DFT-LDA run on rhombohedral NbMoCN (#160) finished: cell volume per atom = 11 A^3/atom
rVV10 run on Al3B2As5 (Imm2), on the lattice of Ga3B2As5 finished: calculated band gap = 0.7 eV
DFT-LDA run on chalcopyrite LiInSe2 finished: calculated lowest direct bandgap = 1.490 eV [experimental value: LiInSe2 (Pna21): band gap = 2.83 eV (300 K, UV-vis-NIR transmission)]
AM05 run on tetragonal Ag-Au-Sn compound AgAuSn (#107) finished: cell volume per atom = 19 A^3/atom
r2SCAN meta-GGA run on Mn2CoGe (F-43m) (remark: doubtful: the run may have ended in a false, metastable or unconverged electronic or spin state) finished: lattice constant a = 5.951 Å, ρ = 7.610 g/cm3, avg. NN distance rNN = 2.577 Å, d_min(Co–first shell) = 2.577 Å, maximum first-shell bond length around cobalt = 2.577 Å [experimental value: a = 5.8 Å (polycrystal, powder XRD)]
HSE06 hybrid DFT run on orthorhombic Mg2Mn2SiGe (#74) (remark: not the ground state) finished: cell volume per atom = 18 A^3/atom
HSE06+BSE run on HfO2 (Pca21), +0.5% uniaxial strain along [100] finished: Eb (lowest direct exciton) = 0.561 eV, index of refraction at 589 nm (excitons included) = 2.246 [experimental value: unstrained HfO2 (phase not stated): refractive index = 2.08 (at 600 nm, 298 K)]
TPSS run on cubic Al-Pt-Cu compound AlPtCu4 (#216), same cell size and shape as MgPtCu4 finished: average DOS within approximately ±0.2 eV of the Fermi level = 0.376 states/eV per atom
r2SCAN+D4 run on tetragonal AuIn2AsTe2 (#119) finished: cell volume per atom = 31 A^3/atom
MACE-MPA-0 (machine-learned potential) run on monoclinic Pb2Ge3C (#8), P = 6 GPa finished: cell volume per atom = 22 A^3/atom
DFT (PBEsol) run on rhombohedral strontium tin sulfide (SrSn3S4) (#166) finished: bulk modulus B = 59 GPa
r2SCAN meta-GGA run on tetragonal NaIn3P2Te2 (#115), -1% (001) biaxial strain finished: energy relative to the unstrained structure = 1.233 meV atom⁻¹, mean in-plane normal stress in the tension-positive convention = -0.639 GPa